* ordered Cd0.75Zn0.25O (Imm2, no. 44): DFT (PBE) formation energy -1.06 eV per atom
* TaNbSe5 (Cm, no. 8), +1.5% uniaxial strain along [001]: MACE-MPA-0 (machine-learned potential) energy relative to the unstrained cell 0.299 meV/atom, uniaxial stress, positive in tension 0.190 GPa
* MgCd2Zn3O6 (Cm, no. 8), +2.4% biaxial strain in the (100) plane: DFT (r2SCAN) lattice constant a 12.06 Å, lattice constant b 3.422 Å, lattice constant c 8.123 Å, density 5.556 g/cm³, mean distance to the nearest neighbour 2.020 Å, shortest distance from Cd to its first shell of neighbours 2.184 Å
* BiAl3O6 (Cm, no. 8): MACE-MPA-0 (machine-learned potential) lowest optical phonon at the zone centre (negative if imaginary) 67.65 cm⁻¹
* NbSnSe3Te (P3m1): rVV10 theoretical band gap 0.00 eV
* MgZn2Se3 (Imm2, no. 44): DFT (r2SCAN) volume 23.9 Å³ per atom
* In3P2As (Imm2, no. 44): r2SCAN+D3(BJ)-ATM transverse speed of sound in a polycrystal 2.538 km/s, elastic Debye temperature 283.3 K
* ScCu2InO4 (C2/m), -2.25% biaxial strain in the (001) plane, other dimensions held: DFT (PBEsol) mean distance to the nearest neighbour 1.864 Å, shortest distance from O to its first shell of neighbours 1.780 Å, longest distance from O to its first shell of neighbours 1.787 Å
* ZrHf2SSe5 (P3m1, no. 156), +0.5% uniaxial strain along [0001]: r2SCAN+rVV10 (remark: without LO-TO splitting) highest zone-center phonon frequency 303 cm⁻¹
* PtPdF8 (C2, no. 5), +1% uniaxial strain along [100]: PET-MAD-S 1.6 (machine-learned potential) energy relative to the unstrained cell 0.142 meV/atom, uniaxial stress, positive in tension 0.337 GPa
* C49-TiSi2: DFT (PBEsol) longest distance from Si to its first shell of neighbours 3.100 Å
* CsCl-type InSb (Pm-3m, no. 221): DFT (PBEsol) bulk modulus 54 GPa [measured: InSb (F-43m): bulk modulus 47.3 GPa]
* AuGaO2 (R-3m, no. 166): DFT (PBEsol) volume 12.0 Å³ per atom
* TaWMo6 (Pm, no. 6), -0.5% biaxial strain in the (001) plane: AM05 density of states within about 0.2 eV of the Fermi level 0.541 states/eV per atom
* KCoF3 (P4/mmm, no. 123), -0.8% uniaxial strain along [110]: DFT (PBEsol) (remark: doubtful) density of states within about 0.4 eV of the Fermi level 0.653 states/eV per atom
* ordered AlP0.25As0.75 (Amm2, no. 38), +3.6% shear strain between [001] and [010]: DFT (PBEsol) (remark: without LO-TO splitting) highest zone-center phonon frequency 406 cm⁻¹